Computed values

| Compound | Space group | System | Theory | Remark | Result | expt. |
|---|---|---|---|---|---|---|
| BaAg6P2 (barium silver phosphide) | P4/mmm | Va(P)^0 center, 36-atom cell, μ_i = μ_i(pure element) | MACE-MPA-0 (machine-learned potential) | - | ΔE_f 0.9 eV | - |
| intermetallic Nb2Mo3(1 1 0) surface | P4/mmm | 9.0 Å thick film | DFT (PBEsol) | - | WF 4.5 eV | - |
| MgZr6Al | P4/mmm | Mn substituting for Mg, 1 in 4 | AM05 | - | electronic DOS in a window of about ±0.4 eV centered on the Fermi energy 1.022 states/eV per atom; spin polarization ratio near the Fermi energy -1.08 %; largest single-site spin moment (m_max) 3.652 Bohr magnetons | - |
| La2H2Cl3I | P3m1 | La(i)^0 center, simulation box of 32 atoms | HSE12s | doubtful: the cells may differ in a second way, such as a distortion that only some of them made, so their differences needn't come from the stated change | computed maximum bandgap in the neighbourhood of the Fermi energy 3.592 eV | - |
| LaIr2Al3 | Cmcm | neutral Al-on-La antisite, 24-atom cell | DFT (PBEsol) | - | electronic DOS in a window of about ±0.4 eV centered on the Fermi energy 0.433 states/eV per atom | - |
| intermetallic Mg2FeGa3 | P6_3/mmc | - | DFT-LDA | doubtful: it includes the strain energy of another functional's geometry | formation energy -0.2 eV per atom | - |
| BaLaMn2S5 (barium lanthanum manganese sulfide) | P4/mmm | Va(S)^0 center (site 1 of 2), simulation box of 36 atoms | DFT (r2SCAN) | not the ground state | electronic DOS in a window of about ±0.4 eV centered on the Fermi energy 0.101 states/eV per atom; spin polarization ratio near the Fermi energy 14.64 %; total magnetization of the cell 37.99 Bohr magnetons; largest single-site spin moment (m_max) 4.298 Bohr magnetons | - |
| Sb2Ga2O4SeS | I4mm | - | DFT (r2SCAN) | - | formation energy -1.3 eV per atom | - |
| intermetallic Sc2CrPt9 | P4/mmm | Pt(Sc)^0 center, 24-atom cell, μ_i = μ_i(pure element) | r2SCAN+rVV10 | doubtful: it includes the strain energy of another functional's geometry | ΔE_f 4.6 eV | - |
| BaCaSnSb2 | C2 | - | DFT (PBEsol) | - | electronic DOS in a window of about ±0.4 eV centered on the Fermi energy 0.430 states/eV per atom; ΔH_mix relative to Ba2SnSb2 (Immm) and Ca2SnSb2 (Immm) 34.08 meV/atom | - |
| Mn5Fe2Ni3 | P4/mmm | - | DFT (PBEsol) | - | electronic DOS in a window of about ±0.2 eV centered on the Fermi energy 0.959 states/eV per atom; spin polarization ratio near the Fermi energy 15.60 %; largest single-site spin moment (m_max) 3.382 Bohr magnetons | - |
| Rb2Zn3S4 (rubidium zinc sulfide) | Ibam | Va(Zn)^0 center (site 1 of 2), simulation box of 36 atoms | TASK | - | total magnetization of the cell 2 Bohr magnetons; largest single-site spin moment (m_max) 0.273 Bohr magnetons | - |
| Ge3Si | R3m | - | PBEsol0 | - | computed maximum bandgap in the neighbourhood of the Fermi energy 1.577 eV; computed E_LUMO − E_HOMO 1.577 eV | - |
| intermetallic SrNiAl2(1 1 0) surface | Cmcm | 7.7 Å thick film | HISS | doubtful: it includes the strain energy of another functional's geometry | surface energy 1.1 J/m² | - |
| intermetallic YPd6Cu6 | C2/m | B(i)^0 center, 26-atom cell, μ_i = μ_i(pure element) | MACE-MPA-0 (machine-learned potential) | - | ΔE_f 0.3 eV | - |
| Ni2Ge | P-62m | Zn substituting for Ge (site 1 of 2), 1 in 9 | r2SCAN+rVV10+SOC | - | electronic DOS in a window of about ±0.4 eV centered on the Fermi energy 0.633 states/eV per atom | - |
| intermetallic Pt2Sn3 | P6_3/mmc | Al(Sn) center (10-fold site), doped with 4.17% aluminum | DFT (PBEsol) | - | electronic DOS in a window of about ±0.4 eV centered on the Fermi energy 0.321 states/eV per atom | - |
| intermetallic Ag4Cu(1 0 0) surface | Cmcm | 4.0 Å thick film | DFT (r2SCAN) | - | WF 4.4 eV | - |
| RuCo3CuAl3 | P4mm | neutral Al vacancy (next to 9 Al, 1 Co and 4 Ru), 32-atom cell | hybrid DFT (HSE06) | - | electronic DOS in a window of about ±0.4 eV centered on the Fermi energy 0.337 states/eV per atom; spin polarization ratio near the Fermi energy -15.31 %; total magnetization of the cell 20.04 Bohr magnetons; largest single-site spin moment (m_max) 2.184 Bohr magnetons | - |
| Ba3Ti2InO9 (barium titanium indium oxide) | P-3m1 | - | hybrid DFT (HSE06) | - | electronic DOS in a window of about ±0.4 eV centered on the Fermi energy 0.220 states/eV per atom; spin polarization ratio near the Fermi energy -86.97 %; largest single-site spin moment (m_max) 0.276 Bohr magnetons | - |
| fcc Rh | - | - | WC | - | computed E_g 0.0 eV | band gap = 0 eV (a metal, no gap) |
| CeAgSi2 (cerium silver silicide) | Cmcm | (0 0 1) surface plane, 6.2 Å thick film | DFT (PBEsol) | - | electronic DOS in a window of about ±0.2 eV centered on the Fermi energy 2.115 states/eV per atom; spin polarization ratio near the Fermi energy 63.52 %; largest single-site spin moment (m_max) 0.797 Bohr magnetons | - |
| LaPt6Ge3Si | P-6m2 | - | DFT (r2SCAN) | - | electronic DOS in a window of about ±0.4 eV centered on the Fermi energy 0.371 states/eV per atom | - |
| In3GaS4 (indium gallium sulfide) | Pm | Se(S) center (site 4 of 4), substitution level 1/16 | hybrid DFT (HSE06) | - | unit-cell parameter a 5.046 Å; cell parameter along the b axis 3.881 Å; c lattice constant 10.29 Å; average bond length at the dopant site (3 nearest neighbors) 2.570 Å; relative change in volume per atom 0.735 % | - |